DFT results

| compound | space group | lab value | functional | result |
|---|---|---|---|---|
| orthorhombic LuOF | Pnma, #62 | - | DFT-PBEsol | calculated density 9.065 g/cm^3; average distance from each atom to its closest neighbor 2.217 Å; cell parameter a 7.520 Å; cell length b 3.606 Å; cell parameter along the c axis 5.674 Å; Lu-site bond length averaged over the 7 nearest neighbours 2.249 Å |
| tetragonal CuCr2MnN | P4/mmm, #123 | - | DFT-r2SCAN | calculated density 6.547 g/cm^3; average distance from each atom to its closest neighbor 2.111 Å; cell parameter a 3.881 Å; cell parameter along the c axis 3.982 Å; Cr-site bond length averaged over the 2 nearest neighbours 1.940 Å |
| orthorhombic SnAu3 | Pmmn, #59 | - | DFT-PBEsol | calculated density 15.89 g/cm^3; average distance from each atom to its closest neighbor 2.902 Å; cell parameter a 5.001 Å; cell length b 5.867 Å; cell parameter along the c axis 5.054 Å; Au-site bond length averaged over the 12 nearest neighbours 2.971 Å |
| orthorhombic InPt2Zn | Pmm2, #25 | - | DFT-r2SCAN | calculated density 14.76 g/cm^3; average distance from each atom to its closest neighbor 2.737 Å; cell parameter a 2.899 Å; cell length b 4.634 Å; cell parameter along the c axis 4.776 Å; Zn-site bond length averaged over the 12 nearest neighbours 2.845 Å |
| rhombohedral SnGe3Te4 | R3m, #160 | - | DFT-PBEsol | calculated density 6.353 g/cm^3; average distance from each atom to its closest neighbor 2.862 Å; cell parameter a 8.477 Å; cell parameter along the c axis 10.67 Å; mean Ge–neighbor distance (6 nearest neighbors) 3.034 Å; mean Sn–neighbor distance (6 nearest neighbors) 3.029 Å |
| TeSeO4 | C2221 | TeSeO4 (Cc): density 4.927 g/cm³ (X-ray diffraction) | DFT-r2SCAN | calculated density 5.153 g/cm^3; average distance from each atom to its closest neighbor 1.785 Å; cell parameter a 6.684 Å; cell length b 6.979 Å; cell parameter along the c axis 7.476 Å; mean Te–neighbor distance (4 nearest neighbors) 2.026 Å |
| orthorhombic Ga3NP2 | Imm2, #44 | - | DFT-r2SCAN | calculated density 4.667 g/cm^3; average distance from each atom to its closest neighbor 2.103 Å; cell parameter a 3.634 Å; cell length b 10.95 Å; cell parameter along the c axis 5.098 Å; average distance from the Ga site to the atoms in its nearest-neighbour shell 2.026 Å |
| yavapaiite-type ZrBaP2O8 | - | a = 8.563, b = 5.308, c = 7.896 Å (298 K, powder X-ray diffraction, on the paper's own axes) | DFT-HSE06 | calculated density 3.814 g/cm^3; average distance from each atom to its closest neighbor 1.679 Å; cell parameter a 8.658 Å; cell length b 5.320 Å; cell parameter along the c axis 7.920 Å; β (conventional cell) 92.75 ° |
| hexagonal Hg2Y | P6/mmm, #191 | a = 4.771, c = 3.536 Å (diffraction) | DFT-r2SCAN | calculated density 11.36 g/cm^3; average distance from each atom to its closest neighbor 2.972 Å; cell parameter a 4.857 Å; cell parameter along the c axis 3.507 Å; Hg-site bond length averaged over the 3 nearest neighbours 2.804 Å |
| hexagonal AlGa2Sb3 | P63mc, #186 | - | DFT-r2SCAN | calculated density 5.066 g/cm^3; average distance from each atom to its closest neighbor 2.659 Å; cell parameter a 4.332 Å; cell parameter along the c axis 21.44 Å; Sb-site bond length averaged over the 4 nearest neighbours 2.662 Å |
| ZrTa2Pd3Zn6 | Imm2 | - | DFT-r2SCAN | calculated density 10.50 g/cm^3; average distance from each atom to its closest neighbor 2.676 Å; cell parameter a 4.435 Å; cell length b 13.30 Å; cell parameter along the c axis 6.247 Å; Ta-site bond length averaged over the 8 nearest neighbours 2.679 Å |
| monoclinic Sn2TiSe6 | C2/m, #12 | - | r2SCAN+D3(BJ) | calculated density 5.574 g/cm^3; average distance from each atom to its closest neighbor 2.634 Å; cell parameter a 13.86 Å; cell length b 3.737 Å; cell parameter along the c axis 9.069 Å; β (conventional cell) 105.6 ° |